Calculated properties

crystal	symmetry	experimental value	functional	result
Cs<sub>2</sub>SO<sub>4</sub>	Fddd	-	HSE	calculated smallest direct gap 6.39 eV
TlCuTe	Pnma	-	HSE	calculated smallest direct gap 1.29 eV
HgGaF<sub>4</sub>	P-1	-	HSE	calculated smallest direct gap 4.75 eV; D<sub>calc</sub> 5.68 g/cc; energy relative to the most stable decomposition products -1 meV per atom
PaPS	Pca2<sub>1</sub>	-	r²SCAN	calculated smallest direct gap 0.70 eV
NaH<sub>2</sub>Se(SeH)	P2<sub>1</sub>	-	rev-vdW-DF2	calculated smallest direct gap 2.18 eV
gahnite (ZnAl<sub>2</sub>O<sub>4</sub>)	-	-	HSE	calculated smallest direct gap 5.99 eV
2H-NaTaS<sub>2</sub>	-	-	HSE	calculated smallest direct gap 1.92 eV
Ra<sub>2</sub>AcTaO<sub>6</sub>	R-3	-	HSE	calculated smallest direct gap 5.25 eV; D<sub>calc</sub> 9.21 g/cc; energy relative to the most stable decomposition products -3 meV per atom
V<sub>2</sub>O<sub>5</sub>	P4/nmm	V2O5 (Pmmn): smallest direct gap 2.3 eV (powder, diffuse reflectance)	r²SCAN+rVV10	calculated smallest direct gap 1.17 eV
Cs<sub>2</sub>GeI<sub>3</sub>Cl	Imm2	-	HSE	calculated smallest direct gap 1.79 eV
K<sub>3</sub>Au<sub>3</sub>Sb<sub>2</sub>	R-3m	-	r²SCAN+rVV10	calculated smallest direct gap 1.12 eV
chalcopyrite AgInTe<sub>2</sub>	-	smallest direct gap 1.12 eV (300 K, absorption), density 6.12 g/cm³ (chalcopyrite, X-ray)	HSE	calculated smallest direct gap 0.99 eV; D<sub>calc</sub> 5.80 g/cc; energy relative to the most stable decomposition products -63 meV per atom
NaBa<sub>2</sub>IO<sub>6</sub>	Fm-3m	-	HSE	calculated smallest direct gap 4.45 eV
Tl2HgBr4	P4/mmm	-	HSE	calculated smallest direct gap 3.07 eV
Cu<sub>3</sub>VO<sub>4</sub>	I-42m	optical gap 1.17 eV (roughly, at an unstated temperature, by diffuse reflectance, on a powder)	HSE	calculated smallest direct gap 2.01 eV
Na<sub>2</sub>GeTeO<sub>6</sub>	R3	-	HSE	calculated smallest direct gap 5.18 eV; D<sub>calc</sub> 4.72 g/cc; energy relative to the most stable decomposition products -47 meV per atom
LaCd<sub>2</sub>SbO<sub>6</sub>	R3	-	HSE	calculated smallest direct gap 3.29 eV
Cs<sub>2</sub>Ni<sub>3</sub>S<sub>4</sub>	Fddd	-	HSE	calculated smallest direct gap 2.78 eV
WOCl<sub>3</sub>	Imm2	-	HSE	calculated smallest direct gap 1.44 eV
InSb<sub>2</sub>S<sub>4</sub>Cl	C2/m	band gap 1.8 eV (UV-vis diffuse reflectance)	HSE06+D3	calculated smallest direct gap 2.22 eV; D<sub>calc</sub> 4.68 g/cc; energy relative to the most stable decomposition products -4 meV per atom
SrCaIBr3	P21/c	-	HSE	calculated smallest direct gap 5.08 eV; calculated E<sub>g</sub> (with SOC) 4.88 eV
LiUF<sub>6</sub>	R-3	-	r²SCAN+U	calculated smallest direct gap 2.99 eV
SrClF	Pnma	-	HSE	calculated smallest direct gap 7.62 eV
Ge<sub>2</sub>(OH)Br	Cm	-	HSE	calculated smallest direct gap 1.02 eV
CsPO<sub>3</sub>	Pnma	-	HSE	calculated smallest direct gap 6.89 eV
HgIn2Te4	I-42m	band gap 0.9 eV (defect stannite, single crystal, 300 K, direct, E perpendicular to c, electroreflectance)	HSE	calculated smallest direct gap 1.20 eV
KSrP	Pnma	-	HSE	calculated smallest direct gap 2.20 eV
MgIn<sub>2</sub>S<sub>4</sub>	P-3m1	-	r²SCAN	calculated smallest direct gap 1.48 eV
delta-AlO(OH)	Pmn2<sub>1</sub>	density 3.533 g/cm³ (δ)	HSE	calculated smallest direct gap 7.89 eV; D<sub>calc</sub> 3.53 g/cc; energy relative to the most stable decomposition products 38 meV per atom
Li<sub>3</sub>Be<sub>2</sub>I<sub>7</sub>	C2/m	-	r²SCAN+rVV10	calculated smallest direct gap 4.22 eV
Rb<sub>2</sub>NbVO<sub>6</sub>	P2<sub>1</sub>/m	-	HSE	calculated smallest direct gap 4.77 eV
CuGaTe<sub>2</sub>	P-4m2	CuGaTe2 (chalcopyrite, I-42d): band gap 1.23 eV	HSE	calculated smallest direct gap 0.73 eV